Computed values

tetragonal CaTiO3 [I4/mcm], -2.25% uniaxial strain along [001], other dimensions held
functional: HSE06
computed energy gap: 3.86 eV
experiment: unstrained CaTiO3 (Pnma): band gap = 3.3 eV (powder, diffuse reflectance)

CH2As4 [P1]
functional: rev-vdW-DF2
incompressibility: 14 GPa